Simulation summary

1. YSc2InN4 (yttrium scandium indium nitride) [P4mm, tetragonal]: GGA-PBEsol hole conductivity effective mass (directional harmonic mean) 0.380 mₑ, Voigt–Reuss–Hill shear modulus 120.0 GPa, VRH-averaged elastic modulus E 295.3 GPa, elastic stiffness c11 366.3 GPa, elastic stiffness c12 79.90 GPa
2. Hf4Ti3N7 [R-3m], +3% uniaxial strain along [0001]: GGA-PBEsol electronic density of states near the Fermi level (within about 0.4 eV) 0.351 states/eV per atom, energy relative to the unstrained structure 10.50 meV atom⁻¹, axial stress under uniaxial loading (tensile positive) 10.59 GPa
3. GdH3O3 [P6_3/m, hexagonal], -0.5% biaxial strain in the (0001) plane: GGA-PBE atomic volume 9 Å3/atom [measured: unstrained GdH3O3 (P63/m): volume = 9.00 Å³/atom (diffraction)]
4. BiRuO3 (bismuth ruthenium oxide) [P4mm, tetragonal]: AM05 (remark: doubtful: it includes the strain energy of another functional's geometry) formation energy per atom -0.8 eV/atom
5. TiSi6C7 [R3m], +1.5% biaxial strain in the (0001) plane, other dimensions held: r²SCAN calculated band-gap energy 1.2 eV
6. Pb5C3Ge2 [R3m, rhombohedral], at 1 GPa: GGA-PBE electronic density of states near the Fermi level (within about 0.2 eV) 0.262 states/eV per atom
7. MgZn4CuO6 (magnesium zinc copper oxide) [P3m1, trigonal]: r²SCAN electronic density of states near the Fermi level (within about 0.4 eV) 0.186 states/eV per atom, spin polarization near the Fermi level -81.39 %, maximum spin magnetic moment on a single atom 0.623 Bohr magnetons
8. Mn3Ni3AsP2 [P-6], -1.2% biaxial strain in the (0001) plane: GGA-PBEsol electronic density of states near the Fermi level (within about 0.2 eV) 0.579 states/eV per atom, spin polarization near the Fermi level -57.25 %, maximum spin magnetic moment on a single atom 2.233 Bohr magnetons, energy relative to the unstrained structure 3.289 meV atom⁻¹, mean biaxial stress (tension positive) -3.798 GPa
9. In2GaP3 (indium gallium phosphide) [Imm2, orthorhombic], on the lattice of In2GaAs3: WC (remark: doubtful: the gap is so narrow that the bands may be crossed or inverted) calculated min. direct gap 0.139 eV
10. cubic perovskite barium germanate [Pm-3m, cubic]: rigid-ion Morse (force field) atomic volume 12 Å3/atom
11. WMoSTe3 [P3m1, trigonal], -1.2% biaxial strain in the (0001) plane: HSE calculated band-gap energy 0.9 eV
12. CsRbMg2Cl6 (cesium rubidium magnesium chloride) [P-6m2, hexagonal], -3% biaxial strain in the (0001) plane, other dimensions held: GGA-PBE calculated band-gap energy 5.2 eV
13. GdYTe2 (gadolinium yttrium telluride) [P-6m2, hexagonal]: GGA-PBEsol (remark: doubtful) electronic density of states near the Fermi level (within about 0.2 eV) 1.045 states/eV per atom, spin polarization near the Fermi level -34.51 %
14. copper (Cu): r²SCAN elastic stiffness c44 91.29 GPa [measured: C44 = 75.4 GPa (cubic, single crystal, 298 K)]
15. CdZnW2O8 (cadmium zinc tungsten oxide) [P2, monoclinic], -1.5% biaxial strain in the (100) plane: GGA-PBE calculated band-gap energy 3.0 eV
16. WS2, sheet, +1% biaxial strain in its plane: GGA-PBEsol average nearest-neighbor distance 2.406 angstrom, vertical distance between the top and bottom atoms 3.113 angstrom, shortest W–neighbor distance in the first coordination shell 2.406 angstrom, maximum distance from W to its first-shell neighbors 2.406 angstrom
17. hexagonal GST, -2% biaxial strain in the (0001) plane: rev-vdW-DF2 (remark: doubtful: the gap is so narrow that the bands may be crossed or inverted) calculated min. direct gap 0.318 eV [measured: unstrained Ge2Sb2Te5 (hexagonal, P-3m1): optical gap = 0.5 eV]
18. h-boron nitride, -1.5% uniaxial strain along [1-100]: GFN1-xTB (tight binding) energy relative to the unstrained structure 5.089 meV atom⁻¹, axial stress under uniaxial loading (tensile positive) -11.90 GPa
19. TiGeO4 [Pnc2, orthorhombic]: LAK (remark: doubtful: it includes the strain energy of another functional's geometry) formation energy per atom -2.6 eV/atom
20. cubic perovskite lanthanum indate: HSE06@PBE calculated min. direct gap 5.047 eV
21. CuNi7C2 (copper nickel carbide) [P4/mmm, tetragonal]: PET-OMat-S (machine-learned potential) Voigt–Reuss–Hill shear modulus 64.75 GPa, VRH-averaged elastic modulus E 175.3 GPa, elastic stiffness c11 296.4 GPa, elastic stiffness c12 204.5 GPa, elastic stiffness c13 114.3 GPa, elastic stiffness c33 340.3 GPa
22. scandium(III) selenide (Sc2Se3) [Pnma, orthorhombic], -1% biaxial strain in the (100) plane: r²SCAN atomic volume 21 Å3/atom
23. ScInO3 [R3c], -4.5% biaxial strain in the (0001) plane: LDA lowest q = 0 optical phonon frequency ν_opt (minus sign if imaginary) 146.4 cm-1
24. ZnTlGaO4 (zinc thallium gallium oxide) [R3m, rhombohedral]: r²SCAN atomic volume 12 Å3/atom
25. TaNb2VO10 (tantalum niobium vanadium oxide) [Pm, monoclinic]: r²SCAN calculated min. direct gap 2.348 eV
26. ordered Ge0.25Si0.75O2 [C2, monoclinic]: MACE-MPA-0 (machine-learned potential) atomic volume 16 Å3/atom
27. Sc2InAlN4 (scandium indium aluminum nitride) [P4/mmm, tetragonal]: HSE calculated min. direct gap 1.999 eV
28. Cs2AuAsI6 [P4/mmm, tetragonal], on the lattice of Cs2AuSbI6: r²SCAN (remark: doubtful) electronic density of states near the Fermi level (within about 0.2 eV) 0.282 states/eV per atom
29. Ni-Cu-Sn compound Ni2CuSn [Amm2, orthorhombic]: PET-OMat-S (machine-learned potential) atomic volume 13 Å3/atom [measured: Ni2CuSn (Fm-3m): volume = 13.05 Å³/atom (diffraction)]
30. Li-Au compound LiAu3 [Pm-3m, cubic], on the lattice of NiAu3: SevenNet-l3i5 (machine-learned potential) Voigt–Reuss–Hill shear modulus 25.17 GPa, VRH-averaged elastic modulus E 70.58 GPa, elastic stiffness c11 148.2 GPa, elastic stiffness c12 105.8 GPa, elastic stiffness c44 28.25 GPa, ν_H 0.402
31. Ti-Mo compound TiMo [Cmmm, orthorhombic], +1% uniaxial strain along [001]: GGA-PBE calculated band-gap energy 0.0 eV
32. WMoS4 [P-6m2], +3% biaxial strain in the (0001) plane: PET-OMAD-S+D3(BJ) (machine-learned potential) atomic volume 17 Å3/atom